DFT results

compound  space group  theory  remark  result  measured
orthorhombic GeS₂  Fdd2  r2SCAN0  -  unit-cell edge length a 11.090 Å; b-axis length 22.596 Å; c 7.959 Å  a = 11.66, b = 22.34, c = 6.86 Å (diffraction, on the paper's own axes)
cubic Na₂MoO₄  Fd-3m  rVV10  -  unit-cell edge length a 9.120 Å  a = 9.12 Å (spinel)
orthorhombic RbCu₂VS₄  Ama2  PBE0  -  unit-cell edge length a 7.524 Å; b-axis length 18.583 Å; c 5.439 Å  a = 7.382, b = 18.187, c = 5.413 Å (293 K, diffraction, on the paper's own axes)
tetragonal Ta₅Si₃  -  AM05  -  unit-cell edge length a 6.493 Å; c 11.801 Å  a = 6.516 Å (T2, tetragonal)
monoclinic Zn₂MoO₄(TeO₃)  P2₁  optB88-vdW  -  unit-cell edge length a 5.193 Å; b-axis length 8.471 Å; c 7.294 Å; β angle 99.51 °  -
CdI2-type VCl₂  P-3m1  r2SCAN+U+rVV10  -  unit-cell edge length a 3.585 Å; c 5.802 Å  a = 3.601, c = 5.835 Å (CdI2 type)
cubic KF  Fm-3m  optB88-vdW  -  unit-cell edge length a 5.317 Å  a = 5.33 Å (sodium chloride structure, 298 K)
gahnite (ZnAl₂O₄)  -  HSEsol  -  unit-cell edge length a 8.025 Å  a = 8.1 Å (H1_1 (spinel type), diffraction)
orthorhombic BaHgS₂  Pmc2₁  B3LYP  -  unit-cell edge length a 4.316 Å; b-axis length 14.833 Å; c 7.551 Å  a = 4.217, b = 14.409, c = 7.335 Å (296 K, diffraction, on the paper's own axes)
tetragonal Hf₂Au  I4/mmm  vdW-DF2  -  unit-cell edge length a 3.315 Å; c 11.982 Å  a = 3.231, c = 11.606 Å (X-ray powder diffraction)
hexagonal SmPd₂Al₃  P6/mmm  r2SCAN+D4  -  unit-cell edge length a 5.392 Å; c 4.203 Å  a = 5.397, c = 4.199 Å (single crystal, 20 K, single-crystal neutron diffraction)
α-SeO₂  -  r2SCANh  -  unit-cell edge length a 8.431 Å; c 5.066 Å  a = 8.36, c = 5.07 Å (downeyite)
orthorhombic BaLa₂In₂Se₇  Pbam  r2SCAN+D3  -  unit-cell edge length a 12.134 Å; b-axis length 12.959 Å; c 4.203 Å  -
LuAu2  I4/mmm  r2SCAN+rVV10  -  unit-cell edge length a 3.627 Å; c 8.872 Å  a = 3.623, c = 8.875 Å (MoSi2 type)
monoclinic Rb₂Zn₃(SeO₃)₄  P2₁/c  LAK  -  unit-cell edge length a 14.240 Å; b-axis length 6.998 Å; c 14.813 Å; β angle 94.43 °  -
TiCl4  P21/c  B3LYP  it relaxed far from the starting structure  unit-cell edge length a 16.236 Å; b-axis length 10.707 Å; c 16.261 Å; β angle 102.09 °  -
AlB2-type HfB₂  P6/mmm  HSE06+D3  -  unit-cell edge length a 3.105 Å; c 3.437 Å  a = 3.142, c = 3.477 Å (AlB2 type)
cubic VN  -  rVV10  -  unit-cell edge length a 4.157 Å  a = 4.137 Å (fcc)
monoclinic CuF₂  -  OFR2  -  unit-cell edge length a 3.337 Å; b-axis length 4.502 Å; c 5.271 Å; β angle 120.47 °  a = 3.302, b = 4.56, c = 5.352 Å (295 K, powder X-ray diffraction, on the paper's own axes)
TiRh  P4/mmm  optB88-vdW  -  unit-cell edge length a 2.953 Å; c 3.414 Å  a = 2.988, c = 3.35 Å (diffraction)
Sr2SnS3F2  Pnma  vdW-DF3-opt2  -  unit-cell edge length a 5.921 Å; b-axis length 18.905 Å; c 5.905 Å  a = 5.936, b = 18.842, c = 5.949 Å (diffraction, on the paper's own axes)
Ba3Sr2Ti5O15  C2/m  r2SCAN+rVV10  -  unit-cell edge length a 16.744 Å; b-axis length 5.586 Å; c 6.842 Å; β angle 105.80 °  -
NaH  Fm-3m  vdW-DF3-opt2  -  unit-cell edge length a 4.789 Å  a = 4.88 Å (diffraction)
marcasite-type OsAs₂  -  SCAN  -  unit-cell edge length a 5.395 Å; b-axis length 6.178 Å; c 3.020 Å  a = 5.406, b = 6.175, c = 2.994 Å (298 K, diffraction, on the paper's own axes)